{"formula": "C2 Hf3 N5 Zr4", "sg": "No. 107", "case": "biaxially strained by +0.8% in the (001) plane", "xc": "PBEsol", "volume per atom [Å³/atom]": 12}
{"formula": "Hf1 Mg4 O8 Zr1", "sg": "No. 12", "case": "lattice fixed to that of Mg4HfTiO8", "xc": "r2SCAN", "calculated E_g^dir [eV]": 4.488}
{"formula": "Li1 N1 Ru1", "sg": "No. 186", "case": "biaxially strained by +2.4% in the (0001) plane", "xc": "PBEsol", "volume per atom [Å³/atom]": 13}
{"formula": "GeSi3", "sg": "P-4m2", "case": "+3.6% biaxial strain in the (100) plane, other dimensions held", "xc": "r2SCAN", "elastic strain energy [meV per atom]": 35.92, "mean biaxial stress (tension positive) [GPa]": 7.137}
{"formula": "Al1 Cu1 Ir1", "sg": "No. 216", "xc": "AM05", "electronic DOS in a window of about ±0.2 eV centered on the Fermi energy [states/eV per atom]": 0.452, "Fermi velocity averaged over the Fermi surface [10⁵ m/s]": 4.954}
{"formula": "Cu1 W1", "sg": "No. 123", "case": "biaxially strained by -3% in the (001) plane", "xc": "PET-OMAD-S (machine-learned potential)", "remark": "without LO-TO splitting", "ω_max(Γ) [cm^-1]": 238}
{"formula": "O4 Sn1 Zr1", "sg": "No. 5", "xc": "SevenNet-0 (machine-learned potential)", "enthalpy of formation [eV per atom]": -2.2}
{"formula": "matlockite-type BaFI", "sg": "No. 129", "xc": "PBEsol", "lowest zone-center optical phonon frequency (negative if imaginary) [cm^-1]": 65.95, "average ε_∞": 3.903, "directionally averaged long-wavelength refractive index": 1.976, "extraordinary minus ordinary refractive index": -0.048}
{"formula": "Ge1 Si11", "sg": "No. 8", "case": "biaxially strained by -2.4% in the (001) plane", "xc": "GFN1-xTB (tight binding)", "elastic strain energy [meV per atom]": 12.03, "mean biaxial stress (tension positive) [GPa]": -3.725}
{"formula": "perovskite-type Sc3BIn", "xc": "PBEsol", "mass per unit volume [g/cc]": 4.335, "mean distance to the closest neighbouring atom [angstrom]": 2.511, "lattice parameter a [angstrom]": 4.638, "mean In-site bond distance (CN = 12) [angstrom]": 3.280, "experimental value": "a = 4.56 Å (diffraction)"}
{"formula": "perovskite SrBiO3", "case": "under biaxial strain of +4.5% in the (001) plane, other dimensions fixed", "xc": "PBEsol", "calculated E_g^dir [eV]": 0.860}
{"formula": "Al2 Cd1 Mg1 O8 Sc2", "sg": "No. 6", "case": "lattice fixed to that of Sc2MgCdGa2O8", "xc": "PBEsol", "directionally averaged hole effective mass (harmonic mean) [m_e]": 1.642}
{"formula": "Co4 Ge1 Si1", "sg": "No. 187", "xc": "PBEsol", "remark": "doubtful: it includes the strain energy of another functional's geometry", "enthalpy of formation [eV per atom]": -0.3}
{"formula": "Al1 N4 Sc3", "sg": "No. 156", "case": "lattice fixed to that of In3AlN4", "xc": "PBE", "C33 [GPa]": 163.3, "C44 [GPa]": 54.27, "ν_H": 0.274, "v_L (polycrystal) [km s⁻¹]": 7.707, "transverse acoustic velocity v_T in polycrystalline form [km s⁻¹]": 4.303, "Debye temperature from elastic constants [K]": 582.5}
{"formula": "Ga2 Ge1 S7 Sb2", "sg": "No. 156", "xc": "r2SCAN+rVV10", "enthalpy of formation [eV per atom]": -0.5}
{"formula": "HfTa2NbN4", "sg": "P-6m2", "case": "+3.6% biaxial strain in the (0001) plane", "xc": "PET-OMat-S (machine-learned potential)", "elastic strain energy [meV per atom]": 50.92, "mean biaxial stress (tension positive) [GPa]": 19.74}
{"formula": "Bi4 Ge1 Sn1 Te8", "case": "2D sheet, uniaxial strain of +2% parallel to the shortest primitive vector", "xc": "HSE06", "calculated E_g^dir [eV]": 1.250}
{"formula": "HfTa5N6", "sg": "P-31m", "xc": "LDA", "electronic DOS in a window of about ±0.4 eV centered on the Fermi energy [states/eV per atom]": 0.298}
{"formula": "Ge1 N4 Sn2", "sg": "No. 122", "case": "external pressure of 8 GPa", "xc": "HSE06@PBE", "calculated electronic band gap [eV]": 2.0}
{"formula": "Co1 F4 Fe1", "sg": "No. 65", "xc": "SCAN", "maximum atom-resolved spin moment [μB]": 3.692}
{"formula": "Ge1 S1 Se1", "sg": "No. 156", "xc": "rev-vdW-DF2", "G_H [GPa]": 16.50, "Hill-averaged Young's modulus [GPa]": 43.01, "C11 [GPa]": 97.88, "C12 [GPa]": 44.17, "C13 [GPa]": 20.77, "C33 [GPa]": 30.33}
{"formula": "O4 Si1 Ti1", "sg": "No. 216", "xc": "LDA", "ν_H": 0.402, "v_L (polycrystal) [km s⁻¹]": 8.963, "transverse acoustic velocity v_T in polycrystalline form [km s⁻¹]": 3.631, "Debye temperature from elastic constants [K]": 450.2}
{"formula": "As2 Ga2 In1 Sb1", "sg": "No. 156", "case": "biaxially strained by +2% in the (10-10) plane", "xc": "LDA", "lattice parameter c [angstrom]": 10.46, "mass per unit volume [g/cc]": 5.492, "mean distance to the closest neighbouring atom [angstrom]": 2.521, "shortest As–neighbor distance in the first coordination shell [angstrom]": 2.451, "distance from As to its farthest first-shell neighbor [angstrom]": 2.654, "out-of-plane strain normal to (10-10) [%]": -1.378}
{"formula": "Ge1 Pd2 Si1", "sg": "No. 123", "xc": "PBEsol", "volume per atom [Å³/atom]": 15}